DFT results

- MoW5 (010) [Cmmm], 20.2 Å thick: EAM (force field) surface energy 2.62 J/m²
- MgCdZn2S4 [R3m], In substituting for Zn (site 1 of 2), 1 in 8: DFT (PBEsol) calculated widest gap near the Fermi level 1.316 eV, calculated gap between filled and empty levels 0.000 eV
- In2Ga3As5 [R3m], Bi_As (site 3 of 5), 20% Bi doping: DFT (PBEsol) lattice constant a 4.174 Å, lattice constant c 52.84 Å, mean distance from the doped site to its 4 nearest neighbours 2.823 Å, change in volume per atom 6.758 %
- K4MnZnTe4 [I222]: BLYP (remark: doubtful: it includes the strain energy of another functional's geometry) formation energy -0.93 eV per atom
- CoNi4Si10 [Immm], Ag_Ni (site 2 of 2), 1-in-8 replacement: AM05 (remark: doubtful: it includes the strain energy of another functional's geometry) substitution energy 3.55 eV
- RuSeTe [Pmn21], Ru_Se^0, 24-atom supercell, referenced to the pure elements: SevenNet-l3i5 (machine-learned potential) formation energy 2.93 eV
- MnFe4B2Si [I4/mcm]: DFT-LDA net magnetic moment 0.84 μB per atom [measured: MnFe4B2Si (alloy, tetragonal Cr5B3 type, I4/mcm): saturation moment per atom 1.065 μB (5 K, SQUID magnetometry)]
- BiSbSe2Te [R3m], nanosheet, 1L: PBE+D3(BJ) (remark: doubtful) electron affinity 4.23 eV
- CdCl2 [P-4m2], nanosheet, 5-layer stack: r²SCAN+D3(BJ) ionization potential 8.17 eV
- BiSbTe3 [R3m], nanosheet, 2-layer stack: PBE+D3(BJ) (remark: doubtful) electron affinity 4.38 eV
- PdSn4 [Ccce], (001) surface, 9.6 Å film: DFT (PBEsol) density of states within about 0.2 eV of the Fermi level 0.507 states/eV per atom
- Ba2MnCoO6 [P-3m1]: DFT (PBEsol) calculated band gap 0.00 eV
- Mg4I5Br3 [Cm], sheet, 1 layer: rSCAN electron affinity 2.49 eV
- rock-salt PbTe [Fm-3m], Bi substituting for Pb, 1 in 16: DFT (PBEsol) (remark: doubtful: it includes the strain energy of another functional's geometry) substitution energy 0.64 eV
- BaHCl, slab cut parallel to the (100) plane, ca. 9 Å thick, outermost barium exchanged for lead: PBE0@PBE ionization potential 5.80 eV
- Ta2AsPO10 [C2]: r2SCAN meta-GGA mean distance from P to its 4 nearest neighbours 1.531 Å, mean distance from As to its 4 nearest neighbours 1.682 Å
- NbS2 [P63/mmc], nanosheet, 5-layer stack: DFT-LDA density of states within about 0.2 eV of the Fermi level 0.849 states/eV per atom
- Ga3In2Sb5 [R3m], (11-20) surface, 4.4 Å film: DFT (PBEsol) mean distance to the nearest neighbour 2.660 Å, distance between the film's outermost nuclei 3.124 Å, shortest distance between two atoms 2.603 Å
- MnFe6Co [P4/mmm], Cu_Co, 1-in-4 replacement: DFT (PBE) substitution energy 0.71 eV
- TiAs (11-20) [P63/mmc], 7.2 Å thick: DFT (PBE) (remark: doubtful: it includes the strain energy of another functional's geometry) surface energy 1.35 J/m²
- NbMo2WSe8 [Pmm2]: DFT-LDA volume 19.9 Å³ per atom
- GeSi3 [R3], Bi substituting for Ge (site 2 of 3), 1 in 6: DFT (PBEsol) (remark: doubtful) lattice constant c 19.27 Å
- Mg2Si [Fm-3m], Ge substituting for Si, 1 in 8: DFT (PBEsol) calculated gap between filled and empty levels 0.036 eV, calculated widest gap near the Fermi level 0.233 eV [measured: undoped Mg2Si (antifluorite, Fm-3m): band gap 0.78 eV]
- ZrSiC2 [P3m1], Bi_Si (site 3 of 3), 1-in-9 replacement: DFT (PBE) lattice constant a 3.375 Å, lattice constant c 16.88 Å, mean distance from the doped site to its 4 nearest neighbours 2.321 Å, change in volume per atom 3.180 %
- CdS [Imm2], In_Cd, -1% biaxial strain in the (110) plane, 1/16 doping: RPBE substitution energy 0.88 eV
- zinc-blende ZrC: DFT (PBEsol) volume 16.0 Å³ per atom [measured: ZrC (Fm-3m): volume 12.98 Å³/atom (298 K, diffraction)]
- ZrTi7N4 [Amm2], Va_N^0 (site 1 of 3), supercell of 24 atoms: DFT-LDA density of states within about 0.4 eV of the Fermi level 0.673 states/eV per atom
- Ni3Al2Sb2 (010) [Cm], 9.8 Å thick: DFT (PBE) surface energy 1.12 J/m²
- TaMo3S5Se3 [P3m1]: SevenNet-l3i5 (machine-learned potential) (remark: doubtful: it includes the strain energy of another functional's geometry) formation energy -0.83 eV per atom
- TaW2N3 [P-6m2], (11-20) surface, 7.3 Å film: DFT (PBE) density of states within about 0.2 eV of the Fermi level 0.451 states/eV per atom
- HfTiCl8 [P2], vanadium substituting for titanium, 1-in-4 replacement: DFT-LDA net spin moment of the cell 1 μB, largest spin moment on one atom 1.035 μB
- cubic BaF2 [Fm-3m]: DFT (PBE) lattice constant a 6.272 Å [measured: a = 6.2 Å (fluorite type)]